Simulation summary

## IrLa$_3$Sr (Imma, #74)
DFT (r2SCAN) results
interband contribution to ε$_2$ at 0.5 eV: 63
interband contribution to ε$_2$ at 0.75 eV: 41
interband contribution to ε$_2$ at 1 eV: 36
interband contribution to ε$_2$ at 1.25 eV: 28
interband contribution to ε$_2$ at 1.5 eV: 17
interband contribution to ε$_2$ at 2 eV: 16

## Ca3CuRhO6 (C2/c)
DFT (r2SCAN) results
shear modulus μ: 56.7 GPa
E-modulus: 147 GPa
Poisson's ratio: 0.29
crystallographic density D$_x$: 4.78 g/cm³
incompressibility K: 117 GPa
universal elastic anisotropy (A$_U$): 0.41

## La$_2$MgNi$_4$Sb$_3$ (P$\bar{4}$m2, #115), 121Sb Mössbauer spectroscopy
DFT (r2SCAN) results
mean IS (vs. InSb): 2.30 mm/s

## B-type gadolinia
DFT (r2SCAN) results
elastic tensor component C$_{11}$: 185 GPa
elastic tensor component C$_{12}$: 126 GPa
elastic tensor component C$_{13}$: 83.9 GPa
elastic tensor component C$_{22}$: 258 GPa
elastic tensor component C$_{23}$: 96.8 GPa
elastic tensor component C$_{33}$: 282 GPa

## La$_2$Pd$_9$Sn$_4$ (P$\bar{3}$m1, #164)
DFT (r2SCAN) results
minimum palladium–tin bond distance d$_{min}$: 2.64 angstrom
Pd–Pd nearest-neighbor distance: 2.73 angstrom
minimum lanthanum–palladium bond distance d$_{min}$: 3.03 angstrom

## Fr2MnCl5 (I4mm)
r²SCAN+U+rVV10 results
average electron effective mass: 3.90 m_e

## N$_3$NpSr (C2/m, #12)
r²SCAN shifted to the HSE06 gap+SOC results
refractive index at 589 nm nearly normal to the bc plane: 3.03
refractive index at 4° from [001] at a wavelength of 589 nm: 3.57
index of refraction for b-polarized light (589 nm): 3.58

## Mn$_3$NPd antiperovskite
DFT (r2SCAN) results
volume: 13 A^3/atom
experiment: volume = 12.60 Å³/atom (diffraction)

## Ir$_2$Sn$_2$Zn$_3$ (P6$_3$/mmc, #194)
DFT (r2SCAN) results
real dielectric function ε$_1$(633 nm): -0.74
absorptive part ε$_2$ of the complex permittivity for 633 nm light: 9.5

## Ba$_2$La$_3$NbO$_{15}$Ti$_3$ (P3c1, #158)
DFT (r2SCAN) results
effective hole mass parallel to the ab plane: 2.0 m_e

## Mg6In5Sn (Cmmm)
DFT (r2SCAN) results
real dielectric function ε$_1$(633 nm): -24
absorptive part ε$_2$ of the complex permittivity for 633 nm light: 31

## F$_6$PdSi (R$\bar{3}$, #148)
DFT (r2SCAN) results
μ$_{0M}$: 0.25 T